First-principles data

According to PBEsol, Ba$_2$Ca$_2$Ag$_4$Te$_3$SF$_4$ (I4mm, no. 107) has a volume of 21.2 Å³ per atom. According to PET-MAD-S 1.6 (machine-learned potential), Ba$_2$Sr$_2$Au$_4$As$_3$P (C2, no. 5) has a volume of 25.9 Å³ per atom. At the r2SCAN level, La2Y3Pd2 (P-1) shows a volume of 28.5 Å³ per atom. According to HSE06, CsRb$_3$Sc$_4$S$_8$ (R3m, no. 160) has a volume of 24.8 Å³ per atom. According to N12, Mg5VRh6 (Cmmm) has a volume of 14.4 Å³ per atom. According to SevenNet-0 (machine-learned potential), BaSeAsPO$_8$ (Cm, no. 8) has a volume of 16.0 Å³ per atom. According to r2SCAN, Hf$_3$NbN$_4$ (R$\bar{3}$m, no. 166) has a volume of 11.4 Å³ per atom. According to r2SCAN, SrPb$_3$Sb$_2$O (Imm2, no. 44) has a volume of 29.0 Å³ per atom. According to r2SCAN, Zr$_2$VCo$_2$Cu (C2/m, no. 12) has a volume of 14.5 Å³ per atom. At the PET-OMAD-S (machine-learned potential) level, HfTaNb (P3m1, no. 156) shows a volume of 18.7 Å³ per atom. According to r2SCAN+D3(BJ), GaAlSe$_3$ (Cmc2$_1$, no. 36) has a volume of 22.8 Å³ per atom. According to PET-OMat-S (machine-learned potential), Al4C3 (C2/m) has a volume of 11.7 Å³ per atom. In experiments on Al4C3 (R3m), the volume is 11.39 Å³/atom (diffraction). According to r2SCAN, Cu$_2$TiSe$_3$ (Cm, no. 8) has a volume of 21.8 Å³ per atom. At the r2SCAN level, CsAuH$_3$ (I4/mmm, no. 139) shows a volume of 18.7 Å³ per atom. At the PET-OMat-S (machine-learned potential) level, Nb2Sn3 (Cmce) shows a volume of 21.8 Å³ per atom. According to PET-OMat-S (machine-learned potential), CaMn2C2 (Fddd) has a volume of 11.7 Å³ per atom.